Calculated properties

## MnZn [P4/mmm], spins parallel
WC results
magnetic moment per atom: 1.38 μB per atom

## SnVS3Se [Ima2, no. 46], -1% (001) biaxial strain
DFT (PBEsol) results
DOS within ~0.4 eV of EF: 0.512 states/eV per atom
spin polarization near the Fermi level: 32.09 %
max. atomic spin moment ms: 0.780 μ_B
E_strained − E_unstrained: 0.917 meV atom⁻¹
average of the two in-plane principal stresses (tension taken as positive): -0.674 GPa

## LiRu2Mn [Fm-3m, no. 225]
MACE-MPA-0 (machine-learned potential) results
remark: not the ground state
mean atomic volume: 12.4 A^3/atom

## C18H10F6 [P-1]
HSE06+D3 results
mean atomic volume: 10.3 A^3/atom
observed: volume 10.45 Å³/atom (183 K, diffraction)

## Ru6PtCoSi8 [Pm, no. 6]
MACE-MPA-0 (machine-learned potential) results
heat of formation: -0.61 eV per atom

## Au2GaSn2 [Cmc21]
r2SCAN+SOC results
DOS within ~0.2 eV of EF: 0.248 states/eV per atom

## ordered Sc3Sn0.5Ge0.5S2 [C2/m, no. 12], uniaxial strain ε = -1% along [010]
DFT (PBEsol) results
mean atomic volume: 18.6 A^3/atom

## C16H6Cl2N4 [P21/c, no. 14], external pressure of 4 GPa
mBEEF results
hole effective mass (harmonic mean over directions): 1.991 m_0

## Bi2Ba2O5 [P21/c, no. 14]
r2SCAN meta-GGA results
a: 7.415 Å
b-axis lattice constant: 7.542 Å
unit cell dimension c: 6.169 Å
ρ: 7.568 g/cc
mean NN distance: 2.212 Å
cell angle beta (conventional cell): 100.7 deg
observed: a = 7.341, b = 7.579, c = 6.072 Å (synchrotron X-ray and neutron powder diffraction, on the paper's own axes)

## Sc4CdCu2Zn [R-3m], +0.75% biaxial strain in the (0001) plane
HSEsol+SOC results
mean atomic volume: 18.6 A^3/atom

## CoTi [Pm-3m, no. 221], (110) plane strained biaxially by +2%, remaining dimensions unchanged
BEEF-vdW results
DOS within ~0.2 eV of EF: 0.909 states/eV per atom
Fermi-surface average of vF: 3.351 10⁵ m/s
spin polarization near the Fermi level: 55.63 %
max. atomic spin moment ms: 1.053 μ_B
E_strained − E_unstrained: 10.17 meV atom⁻¹
average of the two in-plane principal stresses (tension taken as positive): 6.615 GPa

## CuGaBr4 [I-4]
r2SCAN-L results
remark: doubtful: it relaxed to a cell whose proportions differ from the given one's by over 8%
effective mass of electrons: 0.45 m_0